DFT results

| compound | symmetry | system | theory | remark | volume [Å³ per atom] | lab value |
|---|---|---|---|---|---|---|
| polar orthorhombic ZrO2 | - | +0.5% equibiaxial strain in (010) | GGA-PBEsol | - | 11.3 | unstrained ZrO2 (Pca21): volume 11.28 Å³/atom (diffraction) |
| thortveitite-type Sc2Ge2O7 | C2/m | - | HSE06 hybrid DFT | - | 12.5 | - |
| Cd3Mg3S5Te | P3m1 | - | SCAN+rVV10 | - | 25.0 | - |
| ordered In0.75Ga0.25N | R-3m | - | GGA-PBEsol | - | 11.8 | - |
| MgZrN2 | R-3m | -3% equibiaxial strain in (0001) | r2SCAN+rVV10 | - | 10.8 | - |
| Ba2ScBiO6 | R-3 | - | optPBE-vdW | - | 15.2 | - |
| Ga2B4As3Sb3 | P3m1 | - | HSE06 hybrid DFT | - | 18.8 | - |
| Sc2AlN3 | I4/mmm | +1.5% uniaxial strain parallel to [001] | vdW-DF-C09 | - | 10.5 | - |
| RuPdP | F-43m | - | DFT-LDA | - | 13.9 | - |
| MgCu2GeTe3Se | Cm | - | PET-OMAD-S (machine-learned potential) | - | 26.4 | - |
| SrPtO3 | P63mc | - | r2SCAN meta-GGA | - | 14.5 | - |
| InB5P6 | R3 | - | SCAN | - | 13.5 | - |
| HfAgZn2 | F-43m | - | GGA-PBEsol | - | 16.2 | - |
| Ti2NbC2Si | P63mc | - | GGA-PBEsol | - | 12.0 | - |
| LiC2O2 | C2/m | +1% equibiaxial strain in (010) | HISS | - | 11.2 | - |
| Mg3Mn2HgSe6 | P3m1 | - | r2SCAN meta-GGA | not the ground state | 26.6 | - |